We ran r2SCAN meta-GGA on monoclinic ZrB8 in C2/m and found that its calculated bandgap energy is 0.00 eV.

We ran r2SCAN+rVV10 on orthorhombic Mn11As4Te5 in Cmme and found that its largest site-resolved magnetic moment is 4.17 μB, its volume magnetization μ_0M is 0.00 T and its E(lowest non-FM order) − E(FM) is -411 meV per magnetic atom.

When a tetragonal Sn2InAgAs4(100) slab in I-4 is calculated with r2SCAN+rVV10, the surface energy σ is 0.68 J/m2.

In the lab, PbF2 (Fm-3m) shows a band gap of 5.0 eV (CaF2 type, approximate). When cubic plumbous fluoride (PbF2) in Fm-3m is calculated with HSE06 hybrid DFT, the calculated E_g (direct) is 5.86 eV and the calculated E_g^SOC is 5.34 eV.

When trigonal Pd5NiSr3 in P-3m1 is calculated with r2SCAN meta-GGA, the net magnetic moment μ is 0.00 μ_B/atom.

When GaV2O4 in I41/amd is calculated with r2SCAN+U, the modulus of rigidity (G) is 72 GPa and the Young's modulus is 192 GPa.

We ran r2SCAN meta-GGA on rhombohedral CdNa2K2SbAs in R3m and found that its net magnetic moment μ is 0.00 μ_B/atom.

We ran r2SCAN meta-GGA on tetragonal Ti2ZrSi in P42/n and found that its average volume per atom is 17.7 Å3/atom.

We ran a learned potential, quasi-harmonic to first order, on a structure that the potential relaxed and DFT didn't on Ti4ON4 in I4/m and found that its α_c (300 K, MLIP) is 5.4 10⁻⁶/K.

We ran r2SCAN+rVV10 on ZnIr2S5 in P21/m and found that its net magnetic moment μ is 0.00 μ_B/atom.

We ran r2SCAN meta-GGA on monoclinic SnYSr2N3 in P21/m and found that its formation energy from the elements is -1.05 eV per atom.

When tetragonal Zn2OS in P41212 is calculated with r2SCAN+rVV10, the formation energy from the elements is -1.22 eV per atom.

When LiV2Mo4N8 in Pbam is calculated with r2SCAN meta-GGA, the theoretical density is 6.90 g cm⁻³, the energy relative to the most stable decomposition products is 22 meV per atom, the cohesive energy is 5.63 eV per atom and the density of states at the Fermi energy is 0.33 per eV per atom.

When PbSe2 in Pa-3 is calculated with r2SCAN+rVV10, the modulus of rigidity (G) is 8 GPa and the Young's modulus is 22 GPa.

As measured, Sb2Te3 (R-3m) has a formation enthalpy of -58.9 kJ/mol (at 298 K, by electromotive force measurements). We ran r2SCAN+rVV10 on rhombohedral diantimony tritelluride in R-3m (without spin polarization) and found that its formation energy from the elements is -0.13 eV per atom.

When monoclinic MoCrSc2N4 in Cc is calculated with r2SCAN+U, the calculated bandgap energy is 1.40 eV.